Simulation summary

## HgFe2O4 (space group I41/amd)
PBE+U results
lattice parameter a: 6.278 angstrom
c lattice constant: 8.964 angstrom

## tetragonal NbRuSr2O6 (space group I4/m), +2.25% biaxial strain in the (001) plane
PBE results
lattice parameter a: 5.773 angstrom
c lattice constant: 7.932 angstrom
crystal density: 5.844 g/cm^3
average nearest-neighbor distance: 2.146 angstrom
min. Ru–1NN distance: 1.999 angstrom
distance from ruthenium to the furthest atom in its first coordination sphere: 2.071 angstrom

## cubic Fe (space group Fm-3m)
LDA results
lattice parameter a: 3.377 angstrom
crystal density: 9.631 g/cm^3
average nearest-neighbor distance: 2.388 angstrom
expt.: Fe (α (bcc), Im-3m): density = 7.86 g/cm³

## W2S3Se, sheet
PBEsol results
lattice parameter a: 3.177 angstrom
unit-cell edge length b: 5.497 angstrom
average nearest-neighbor distance: 2.418 angstrom
height difference Δz between the highest and lowest atoms: 3.291 angstrom
min. W–1NN distance: 2.392 angstrom
distance from tungsten to the furthest atom in its first coordination sphere: 2.525 angstrom

## fluorite CaF2
PBEsol results
lattice parameter a: 5.427 angstrom
crystal density: 3.245 g/cm^3
average nearest-neighbor distance: 2.350 angstrom
min. Ca–1NN distance: 2.350 angstrom
distance from calcium to the furthest atom in its first coordination sphere: 2.350 angstrom
expt.: a = 5.463 Å, density = 3.18 g/cm³ (CaF2 type)

## trigonal Sn2Si4C3Ge3 (space group P3m1)
rev-vdW-DF2 results
lattice parameter a: 3.386 angstrom
c lattice constant: 21.13 angstrom
crystal density: 4.777 g/cm^3
average nearest-neighbor distance: 2.166 angstrom
min. Ge–1NN distance: 2.288 angstrom
distance from germanium to the furthest atom in its first coordination sphere: 2.444 angstrom

## monoclinic ordered GeS0.25Se0.5Te0.25 (space group Pm)
rVV10 results
lattice parameter a: 4.569 angstrom
unit-cell edge length b: 3.977 angstrom
c lattice constant: 11.35 angstrom
crystal density: 4.898 g/cm^3
average nearest-neighbor distance: 2.584 angstrom
conventional unit cell angle β: 90.64 °

## Sr2HoVO6 (space group Fm-3m)
PBE+U results
lattice parameter a: 8.189 angstrom

## RbNiFeF6 (space group C2/c)
PBE+U results
lattice parameter a: 10.43 angstrom
unit-cell edge length b: 10.44 angstrom
c lattice constant: 7.293 angstrom
conventional unit cell angle β: 134.4 °

## orthorhombic Ti2NbHfO8 (space group Cmm2), -2% uniaxial strain along [100]
PBEsol results
lattice parameter a: 6.486 angstrom
unit-cell edge length b: 6.679 angstrom
c lattice constant: 6.131 angstrom
crystal density: 6.191 g/cm^3
average nearest-neighbor distance: 1.970 angstrom
min. O–1NN distance: 1.927 angstrom

## KInSn2O6 (space group I-42m), at 4 GPa
PBE results
lattice parameter a: 5.613 angstrom
c lattice constant: 8.123 angstrom
crystal density: 6.324 g/cm^3
average nearest-neighbor distance: 2.144 angstrom
average distance from the Sn site to its 6 nearest neighbors: 2.077 angstrom

## cubic FeO (space group Fm-3m), started as rocksalt
PBE results
lattice parameter a: 4.310 angstrom
crystal density: 5.962 g/cm^3
average nearest-neighbor distance: 2.155 angstrom
d_min(Fe–any atom): 2.155 angstrom
expt.: a = 4.307 Å (wüstite, actual composition about Fe0.95O), density = 5900 kg/m³ (293 K)

## trigonal ZrS2 (space group P-3m1), -2.25% biaxial strain in the (0001) plane
PBE+D3(BJ) results
lattice parameter a: 3.552 angstrom
c lattice constant: 5.763 angstrom
crystal density: 4.097 g/cm^3
average nearest-neighbor distance: 2.540 angstrom
min. S–1NN distance: 2.540 angstrom
distance from sulfur to the furthest atom in its first coordination sphere: 2.540 angstrom
expt.: unstrained ZrS2 (C6 (CdI2 type), P-3m1): density = 3.87 g/cm³ (298 K); unstrained ZrS2 (hexagonal, P-3m1): a = 3.687, c = 5.862 Å

## MgZn2O3 (space group R3)
PBEsol results
lattice parameter a: 5.633 angstrom
c lattice constant: 15.53 angstrom
crystal density: 4.740 g/cm^3
average nearest-neighbor distance: 1.971 angstrom
min. Mg–1NN distance: 1.964 angstrom
distance from magnesium to the furthest atom in its first coordination sphere: 1.984 angstrom

## cubic TaPb2ScO6 (space group Fm-3m)
PBE results
lattice parameter a: 8.195 angstrom
crystal density: 8.886 g/cm^3
average nearest-neighbor distance: 2.190 angstrom
expt.: a = 8.136 Å (powder X-ray diffraction)

## cubic TaZnNdSrO6 (space group F-43m)
PBE results
remark: not the ground state
lattice parameter a: 8.044 angstrom
crystal density: 7.327 g/cm^3
average nearest-neighbor distance: 2.156 angstrom